compound & space group & system & theory & remark & result & observed \\
\hline
orthorhombic SnCs$_2$BrI$_3$ & Immm & - & DFT-HSE06 & - & unit-cell edge length a 5.874 Å; b 6.222 Å; unit cell dimension c 19.47 Å; ρ$_{calc}$ 3.944 g/cm3; nearest-neighbor distance averaged over all atoms 3.294 Å; shortest interatomic distance 2.937 Å & - \\
tetragonal ZnIr$_3$V$_2$ & P4/mmm & - & DFT-r2SCAN & - & unit-cell edge length a 2.802 Å; unit cell dimension c 10.45 Å & - \\
hexagonal Al$_2$CuPtTi$_2$ & P$\bar{6}$m2 & manganese incorporated on the titanium sublattice, 1 in 16 & DFT-r2SCAN & doubtful: the cells may be in different spin or electronic states, so their differences needn't come from the stated change & unit-cell edge length a 4.326 Å; unit cell dimension c 5.554 Å; doped-site bond distance d$_{avg}$, averaged over the 14 nearest neighbours 2.838 Å; per-atom volume change ΔV/V$_0$ 0.421 % & - \\
tetragonal GaAgMg$_2$Ba & I4mm & - & DFT-PBEsol & - & unit-cell edge length a 4.659 Å; unit cell dimension c 11.72 Å; ρ$_{calc}$ 4.745 g/cm3; nearest-neighbor distance averaged over all atoms 2.886 Å; shortest interatomic distance 2.640 Å & - \\
TiV3O8 & P1 & - & DFT-r2SCAN & - & unit-cell edge length a 3.696 Å; b 6.283 Å; unit cell dimension c 6.443 Å & - \\
monoclinic SnAuAgBaSe$_4$ & C2 & - & DFT-HSE06 & - & unit-cell edge length a 10.34 Å; b 8.490 Å; unit cell dimension c 6.997 Å; ρ$_{calc}$ 6.147 g/cm3; nearest-neighbor distance averaged over all atoms 2.609 Å; average distance d$_{avg}$ from Ba to the 8 nearest atoms 3.510 Å & - \\
tetragonal MnSr$_2$Ge$_2$O$_7$ & P$\bar{4}$2$_1$m & - & DFT-HSE06 & - & unit-cell edge length a 8.296 Å; unit cell dimension c 5.337 Å & a = 8.284, c = 5.31 Å (2.5 K, powder neutron diffraction) \\
Cu3AsSe4 & I-42m & B substituting for Cu (site 1 of 2), 1 in 12 & DFT-r2SCAN & - & unit-cell edge length a 5.613 Å; unit cell dimension c 10.73 Å; doped-site bond distance d$_{avg}$, averaged over the 4 nearest neighbours 2.047 Å; per-atom volume change ΔV/V$_0$ -1.376 % & - \\
monoclinic Fe$_2$YLaCGe$_2$ & Cm & - & DFT-PBEsol & - & unit-cell edge length a 10.78 Å; b 4.012 Å; unit cell dimension c 6.938 Å; ρ$_{calc}$ 7.084 g/cm3; nearest-neighbor distance averaged over all atoms 2.179 Å; β (conventional cell) 129.1 ° & - \\
HfGe2SiO8 & Pm & - & DFT-r2SCAN & - & unit-cell edge length a 4.453 Å; b 2.913 Å; unit cell dimension c 8.979 Å & - \\
pyrite-type PdN$_2$ & - & cadmium incorporated on the palladium sublattice, 25% Cd & DFT-r2SCAN & - & unit-cell edge length a 5.118 Å; doped-site bond distance d$_{avg}$, averaged over the 6 nearest neighbours 2.305 Å & - \\
infinite-layer CuCaO$_2$ & - & magnesium incorporated on the copper sublattice, 25% Mg & DFT-r2SCAN & - & unit-cell edge length a 3.864 Å; unit cell dimension c 3.155 Å; doped-site bond distance d$_{avg}$, averaged over the 4 nearest neighbours 1.966 Å; per-atom volume change ΔV/V$_0$ 1.300 % & - \\